Computed values

Calculations on Zr5GeSb3 (space group P63/mcm) with r²SCAN yield a calculated band gap of 0.00 eV.

Calculations on tetragonal CuTcSc2 (space group P4/mmm) with r²SCAN yield a total magnetic moment per atom of 0.00 μ_B/atom.

Calculations on HgAsO3 (space group P-31m) with r²SCAN yield a mass per unit volume of 6.84 g/cm³, an energy relative to competing phases of -24 meV per atom and a cohesive energy E_c of 3.43 eV atom⁻¹.

Calculations on triclinic AuHgAgS2 (space group P-1) with r2SCAN+rVV10 yield a total magnetic moment per atom of 0.00 μ_B/atom.

Calculations on tetragonal RhRbP (space group P4/nmm) with vdW-DF3-opt2 yield a cell volume per atom of 27.9 Å^3/atom.

With r²SCAN, we obtain for ZrTc3Ga2 (space group P-3m1) a mass per unit volume of 9.50 g/cm³, a cohesive energy E_c of 5.26 eV atom⁻¹ and a DOS at the Fermi level of 0.778 per eV per atom.

With r2SCAN+rVV10, we obtain for tetragonal Bi2LaCa3 (space group I4mm) (remark: the magnetic order is undecided) a maximum atomic magnetic moment μ_max of 0.27 μ_B, a spontaneous magnetization of 0.04 T, a modulus of the electron spin polarization P(E_F) of 39 % and a FM stabilisation energy against the most favourable competing order of 37.2 meV per magnetic atom.

Calculations on PdSb5 (space group P-3m1) with PBEsol with the coupling to phonons yield an electronic heat capacity coefficient γ_el of 14.42 mJ/(mol K²).

Calculations on orthorhombic IrTiGe (space group Pnma) with r²SCAN yield a formation enthalpy of -0.78 eV atom⁻¹.

Calculations on zeta-V2O5 (space group C2/m) with r2SCAN, of the electrons alone, at long wavelengths yield a refraction index of 2.237 and an optical birefringence of 0.427. Experiment gives V2O5 (Pmmn) a refractive index of 2.42.

With r2SCAN+rVV10, we obtain for orthorhombic ZnBeH4 (space group C222_1) a pressure coefficient of the mean refractive index of 36.84 10⁻³ per GPa, a stress-optical constant C_max of 18 per TPa, a maximum acousto-optic figure of merit M_2 for longitudinal waves of 23.87 10⁻¹⁵ s³/kg and a max. Brillouin FOM (n⁷p²/ρv) of 704.1 10⁻⁹ m² s/kg.

With HSE, we obtain for CaAgSb (space group Pnma) a calculated direct band gap of 0.81 eV.

With r2SCAN, of the electrons alone, at long wavelengths, we obtain for CsLi2(OH)3 (space group P21/m) a refraction index of 1.598 and an optical birefringence of 0.009.

With r2SCAN+rVV10, we obtain for monoclinic CuLu2LiTe4 (space group P2_1/m) a mass per unit volume of 7.19 g/cm³, an energy relative to competing phases of 28 meV per atom and a cohesive energy E_c of 4.31 eV atom⁻¹.

With GGA-PBEsol, we obtain for rhombohedral CuTl4Se3 (space group R3m) a formation enthalpy of -0.22 eV atom⁻¹.

With r2SCAN+D4, we obtain for monoclinic ZnGeCl4 (space group P2_1/m) a formation enthalpy of -1.11 eV atom⁻¹.

With r²SCAN, we obtain for orthorhombic WO2 (space group Pbcn) a visible light transmittance of a film 200 nm thick of 1 %.

Calculations on tetragonal Ru2CaSi2 (space group I4/mmm) with GGA-PBEsol yield a phonon-limited resistivity along the most conductive direction at room temperature of 14.60 uOhm cm, a ρ_max/ρ_min over crystal directions of 2.83, a phonon-limited electrical resistivity at 77 K from the Ziman formula of 2.32 uOhm cm, a phonon-limited temperature coefficient of resistivity α (300 K) of 0.39 % per K, a τ_Drude(300 K) of 30.2 fs and a PBEsol plasma energy of 2.95 eV.

With r²SCAN, we obtain for tetragonal WMgO4 (space group I4_1/a) a cell volume per atom of 10.9 Å^3/atom. Experimentally, WMgO4 (P2/c) has a volume of 10.98 Å³/atom (diffraction).

With r2SCAN+rVV10, we obtain for monoclinic K3SbSe3S (space group Cc) a mass per unit volume of 3.44 g/cm³, an energy relative to competing phases of 2 meV per atom and a cohesive energy E_c of 3.13 eV atom⁻¹.

Calculations on trigonal Cd2Hg2LaCs (space group P-3m1) with r²SCAN yield a formation enthalpy of -0.35 eV atom⁻¹.

Calculations on trigonal LaLi3Sb2 (space group P-3m1) with HSE yield a calculated band gap of 0.41 eV.

With r²SCAN, we obtain for tetragonal OsZr2 (space group I4/mcm) a calculated band gap of 0.00 eV.

With HSE06 with spin-orbit coupling where it matters, we obtain for cubic HfCs2I6 (space group Fm-3m) (carriers: both) an electron effective mass of 1.44 m0.